DFT results

With PW91, we obtain for B1 Cs1 O8 P2 Zn1 (P-1) a calculated largest spacing between adjacent energy levels near the Fermi level of 5.438 eV and a calculated energy separation between the highest filled and lowest empty states of 5.438 eV.
Calculations on indium monoantimonide (InSb) (P3m1) with HSE06 yield a calculated energy separation between the highest filled and lowest empty states of 0.148 eV.
Calculations on a neutral vacancy on the O sublattice (site 2 of 3) in ordered Ge0.25Si0.75O2 (Cmmm) (24-atom supercell, referenced to the pure elements) with optB86b-vdW (remark: doubtful: it includes the strain energy of another functional's geometry) yield a ΔE_f of 5.32 eV.
Calculations on a neutral Mg interstitial in C15 Mg2La (Fd-3m) (24-atom cell) with revTPSS yield a density of states N(E) averaged over approximately E_F ± 0.4 eV of 0.905 states/eV per atom.
With PBE, we obtain for lithium chloride (LiCl) (R-3m) (+1% biaxial strain in the (111) plane) a calculated largest spacing between adjacent energy levels near the Fermi level of 6.373 eV and a calculated energy separation between the highest filled and lowest empty states of 6.373 eV. In experiments on unstrained LiCl (Fm-3m), the band gap is 9.4 eV.
Calculations on a (111)-oriented slab of ordered Mg0.75Cd0.25 (thickness ≈ 8 Å, Ag substituted for the outermost Cd) with PBE+D3 (remark: doubtful) yield a density of states N(E) averaged over approximately E_F ± 0.2 eV of 0.565 states/eV per atom.
Calculations on the (100) surface of ZrO2 (P42/nmc) (9.0 Å film) with PBE yield an E_vac − E_CBM of 2.08 eV. When ZrO2 (phase not stated) is measured, the electron affinity is 2.5 eV.
Calculations on ordered Cd0.5Zn0.5Se (R3m) with LDA yield an average volume per atom of 24.2 Å³/atom.
With r²SCAN, we obtain for the (001) surface of BaCeO3 (Pnma) (6.2 Å film) a calculated minimum direct band gap of 2.404 eV. In the lab, bulk BaCeO3 (Pnma) shows an optical gap of 4.1 eV (at an unstated temperature, by optical absorption spectroscopy).
With revTPSS, we obtain for a neutral vacancy on the C sublattice in C1 Si7 (P-43m) (in the silicon-rich limit, using a cell of 32 atoms) (remark: doubtful: it includes the strain energy of another functional's geometry) a ΔE_f of 3.07 eV.
Calculations on Ba2 O6 Sn1 Ti1 (Fm-3m) with PBE yield a length of lattice vector a of 8.187 Å, a mass per unit volume of 6.502 g/cm3, a mean nearest-neighbour (NN) spacing of 2.185 Å and a mean separation ⟨d⟩ between barium and its 12 closest neighbors of 2.895 Å.
With LDA, we obtain for an ordered Sn0.25Si0.75(11-20) slab (P3m1) (4.1-Å-thick slab passivated with hydrogen) an IP of 5.58 eV.
Calculations on Al3 B1 In1 P5 (Cm) with SevenNet-0 (machine-learned potential) yield a G_Hill of 33.31 GPa, a Hill Young's modulus E_H of 88.84 GPa, a highest Γ-point phonon frequency of the simulation cell of 574.2 1/cm, a ν_H of 0.333, a theoretical Vickers hardness (H_v, empirical model) of 5.030 GPa and a longitudinal sound velocity v_l (polycrystalline) of 6.599 km/s.
Calculations on a C54 titanium digermanide(010) slab (d_slab = 6.4 Å) with PET-OMat-S (machine-learned potential) yield a surface formation energy of 1.22 J/m2.
Calculations on neutral antisite Ga on the Zn sublattice in Al1 Ga1 O4 Zn1 (R3m) (28-atom supercell, referenced to the pure elements) with PBEsol yield a ΔE_f of 0.25 eV.
Calculations on Al6 Co2 Ni1 Ru3 (P-3m1) with SevenNet-0 (machine-learned potential) yield a formation energy from the elements of -0.69 eV/atom.